Within PBE, Sn substituting for As in wurtzite BAs (P63mc) (under -2% of biaxial strain in the (0001) plane, 1 in 18) is found to have a computed max. energy gap near E$_{F}$ of 0.836 eV and a computed energy of the lowest unoccupied state relative to the highest occupied state of 0.000 eV. As measured, undoped BAs (zincblende, F-43m) has a band gap of 1.82 eV.

A neutral V$_{O}$ center (4-fold site) in antiferrodistortive SrTiO$_{3}$ (simulation box of 40 atoms) was studied in B3LYP (remark: doubtful: the moment doesn't fit the electron count, so bands are partly filled on this k-mesh), where its computed max. energy gap near E$_{F}$ equals 2.993 eV, its computed energy of the lowest unoccupied state relative to the highest occupied state equals 0.000 eV, its cell spin magnetic moment equals 0.999 μ_B and its max. atomic spin moment m$_{s}$ equals 0.200 μ_B. In experiments on undoped SrTiO3 (perovskite, I4/mcm), the band gap is 3.22 eV (single crystal, 8 K, photoluminescence).